## lithium vanadium telluride LiVTe2 (P6_3/mmc), (0001) plane strained biaxially by +2%
r2SCAN meta-GGA results
average volume per atom: 22.3 Å³ per atom

## L12 AlTi3 (Pm-3m)
DFT (PBEsol) results
average volume per atom: 16.0 Å³ per atom
experiment: AlTi3 (P63/mmc): volume = 16.72 Å³/atom (300 K, diffraction)

## MoW3S2Se6 (P3m1), (0001) plane strained biaxially by +1.5%
GFN1-xTB (tight binding) results
remark: doubtful: it relaxed to a cell whose proportions differ from the given one's by over 8%
average volume per atom: 19.0 Å³ per atom

## A15 AuV3
r2SCAN meta-GGA results
average volume per atom: 14.2 Å³ per atom
experiment: AuV3 (Pm-3m): volume = 15.57 Å³/atom (diffraction)

## Ta-Cr-Fe compound Ta2CrFe (Fm-3m), (001) plane strained biaxially by +2%
DFT (PBEsol) results
average volume per atom: 14.4 Å³ per atom

## Sr4SiGeO8 (F222)
r2SCAN meta-GGA results
average volume per atom: 15.6 Å³ per atom

## Zn2MgSe2Te (Imm2)
SCAN0 results
average volume per atom: 25.4 Å³ per atom

## CaSnS2 (P4/mmm), +1.5% biaxial strain in the (001) plane
BEEF-vdW results
average volume per atom: 25.4 Å³ per atom

## ZrTi2O (Cmmm)
HSE06 hybrid DFT results
average volume per atom: 14.6 Å³ per atom

## W-V compound W3V (Fm-3m)
r2SCAN meta-GGA results
average volume per atom: 15.2 Å³ per atom

## lonsdaleite (C) (P6_3/mmc)
MS2 results
average volume per atom: 5.6 Å³ per atom
experiment: volume = 5.56 Å³/atom (diffraction)

## Zr-Nb-Bi compound ZrNbBi (I4/mmm)
optB88-vdW results
average volume per atom: 22.7 Å³ per atom

## monoclinic Nb6C5 (C2/m)
HSE06 hybrid DFT results
average volume per atom: 12.0 Å³ per atom
experiment: volume = 12.00 Å³/atom (diffraction)

## MgHgSi2P4 (I-4)
HSE06 hybrid DFT results
average volume per atom: 20.9 Å³ per atom

## rubidium zirconium chloride Rb2ZrCl6 (P-3m1)
DFT (PBEsol) results
average volume per atom: 28.2 Å³ per atom
experiment: Rb2ZrCl6 (Fm-3m): volume = 29.29 Å³/atom (diffraction)

## Hg2Cd4Se2TeS3 (C2)
Stillinger-Weber (force field) results
average volume per atom: 27.3 Å³ per atom